DFT results

Q: What does DFT-LDA give for SnSiS4 in I-4?
A: The softest optical mode frequency at q = 0 (negative if unstable) is 90.62 1/cm.

Task: estimate the r²SCAN+rVV10 result for GeSb₂Te₄ in R3m ([112̄0] axis strained uniaxially by +1%).
Answer: softest optical mode frequency at q = 0 (negative if unstable) 34.92 1/cm

Q: What does PET-MAD-S 1.6 (machine-learned potential) give for ordered LiIn₀.₅Al₀.₅Se₂ in I4̄2m?
A: The elastic stiffness constant C44 is 20.00 GPa, the Poisson's ratio (Voigt–Reuss–Hill average) is 0.296, the longitudinal wave speed c_L in a polycrystal is 3.926 km s⁻¹, the aggregate shear-wave velocity V_S is 2.113 km s⁻¹ and the Debye temperature (elastic) is 242.0 K.

Q: What does HSE06 hybrid DFT give for ordered MgGe₀.₅Si₀.₅N₂ in I4̄?
A: The density ρ is 3.852 g/cm3, the average distance from each atom to its closest neighbor is 1.848 Å, the unit-cell edge length a is 4.632 Å, the lattice constant c is 8.254 Å and the avg. NN distance at the Mg site (4 neighbors) is 2.087 Å.

Task: estimate the DFT (PBEsol) result for YAu₂Si₂ in I4/mmm.
Answer: atomic volume 18.0 Å3/atom

Q: What does SG4 give for BaAl₂SnO₆ in P3̄m1?
A: The direction-averaged hole mass m_h (harmonic mean) is 3.034 m_e.

Q: What does PET-MAD-S 1.6 (machine-learned potential) give for Ba3Sr3Zn2 in Immm?
A: The aggregate shear-wave velocity V_S is 1.524 km s⁻¹ and the Debye temperature (elastic) is 141.7 K.

Q: What does DFT (PBEsol) give for PbMg₂ZnSe₄ in Pm (using the PbCd₂ZnSe₄ cell parameters)?
A: The softest optical mode frequency at q = 0 (negative if unstable) is 27.67 1/cm.

Q: What does DFT (PBEsol) give for CaLa₂VO₆ in R3̄?
A: The softest optical mode frequency at q = 0 (negative if unstable) is 92.07 1/cm.

Q: What does r2SCAN meta-GGA give for YAuZn₂Ge in I4mm?
A: The electronic density of states near the Fermi level (within about 0.2 eV) is 0.266 states/eV per atom, the direction-averaged ω_p is 4.511 eV, the ω_p (basal plane) is 4.956 eV, the Drude ħω_p (c-axis component) is 3.450 eV, the ⟨ρλ⟩ (orientational average) is 18.52 10⁻¹⁶ Ω m² and the basal-plane ρλ is 15.93 10⁻¹⁶ Ω m².

Q: What does SCAN0 give for ordered Hg₀.₅Cd₀.₅C₂N₂S₂ in I4̄?
A: The calculated bandgap is 4.45 eV.
In the lab, it shows a band gap of 3.27 eV.

Q: What does DFT (PBEsol) give for Ba₂CaSrTaNbO₉ in P3m1 (remark: doubtful: the cell and its end members may not have kept one structure)?
A: The Ba₃SrTaNbO₉–Ca₃SrTaNbO₉ mixing energy (P3m1 endmembers as reference) is 16.73 meV per atom.

Task: estimate the LDA (VWN) result for Hf₂V₂C₃N in Pmmm (using the Hf₂Ta₂C₃N cell parameters).
Answer: electronic density of states near the Fermi level (within about 0.2 eV) 0.423 states/eV per atom

Q: What does r2SCAN meta-GGA give for Sc2ZrN3 in Immm (-1% uniaxial strain along [010])?
A: The electronic density of states near the Fermi level (within about 0.2 eV) is 0.185 states/eV per atom, the ΔE vs. the undeformed cell is 1.618 meV per atom and the uniaxial stress (+ tensile, − compressive) is -4.604 GPa.

Q: What does r²SCAN0 give for bct Si in I4/mmm (under 2 GPa)?
A: The calculated bandgap is 1.39 eV.
Measurements on Si (diamond structure, Fd-3m) at ambient pressure find a band gap of 1.1 eV (0 K).

Task: estimate the TASK result for B₂NP in Pmc2₁.
Answer: electron effective mass m* 0.25 m_e

Q: What does HSE06 hybrid DFT give for K₂ScSbTe₃S in Pm?
A: The calculated lowest direct band-gap energy E_dir is 2.006 eV.

Q: What does r²SCAN+D3(BJ) give for LiAgTeBr6 in R3?
A: The atomic volume is 28.4 Å3/atom.

Task: estimate the PET-OMAD-S (machine-learned potential) result for Ta₂NbGe₂ in P4/mbm.
Answer: atomic volume 16.3 Å3/atom

Task: estimate the DFT (PBEsol) result for RbSi₂N₂I₃ in Pmmn (using the RbC₂N₂I₃ cell parameters).
Answer: average distance from each atom to its closest neighbor 2.287 Å and average distance from the Si site to its first coordination shell 1.593 Å

Q: What does DFT (PBEsol) give for YCoAl₅ in P4/mmm ([100] axis strained uniaxially by +3%)?
A: The atomic volume is 17.2 Å3/atom.

Task: estimate the PET-OMat-S (machine-learned potential) result for TiIrPtCo in Pmmm.
Answer: ΔH_f -0.66 eV per atom

Q: What does DFT (PBEsol) give for CsHg₄P₂As in P4/mmm?
A: The arithmetic mean of the Voigt and Reuss shear moduli is 6.71 GPa, the E_VRH is 18.57 GPa, the elastic stiffness constant C11 is 41.44 GPa, the elastic stiffness constant C12 is 28.40 GPa, the elastic stiffness constant C13 is 20.73 GPa and the elastic stiffness constant C33 is 28.71 GPa.

Q: What does r2SCAN meta-GGA give for Ag₂Cu₂TiTe₄ in I4̄2m (-0.75% isotropic strain within the (001) plane)?
A: The calculated bandgap is 1.16 eV.

Task: estimate the PET-OMat-S (machine-learned potential) result for ordered PbS₀.₈Se₀.₂ in C2/m (using the Ca₅S₄Se cell parameters).
Answer: softest optical mode frequency at q = 0 (negative if unstable) 48.60 1/cm

Task: estimate the DFT (PBEsol) result for HfTiMoCu in Imm2.
Answer: electronic density of states near the Fermi level (within about 0.4 eV) 0.744 states/eV per atom

Q: What does DFT (PBEsol) give for In2Al5As4Sb3 in R3m?
A: The K_0 is 57 GPa.

Q: What does HSE06 hybrid DFT give for half-Heusler HfPtGe in F4̄3m?
A: The calculated bandgap is 1.53 eV.

Q: What does r²SCAN+SOC give for Ti₃Sn₂S₅Se₅ in P3m1 (under 4 GPa)?
A: The calculated bandgap is 0.00 eV.

Task: estimate the optB88-vdW result for Ca₂IrCuN₂ in Pmmm (remark: without LO-TO splitting).
Answer: highest Γ-point phonon frequency 943 1/cm

Q: What does WC give for Al₅N₂P₃ in Imm2?
A: The ΔH_f is -0.84 eV per atom.

Task: estimate the DFT (PBEsol) result for NdInOSe2 in P4/nmm.
Answer: magnetization M 0.58 Bohr magnetons per atom